| compound | symmetry | method | second-order elastic constant C33 [GPa] | second-order elastic constant C44 [GPa] | second-order elastic constant C66 [GPa] | observed |
|---|---|---|---|---|---|---|
| B2 MgAg | Pm-3m | PBEsol | 90.6 | 56.2 | 56.2 | C44 = 47.5 GPa (at 300 K, by ultrasonic pulse-echo, on a single crystal) |
| chalcopyrite AgGaSe2 | - | PBE+D3 | 64.6 | 14.7 | 26.1 | C33 = 70.7 GPa (inelastic neutron scattering), C44 = 21.2 GPa (inelastic neutron scattering), C66 = 24.7 GPa (inelastic neutron scattering) |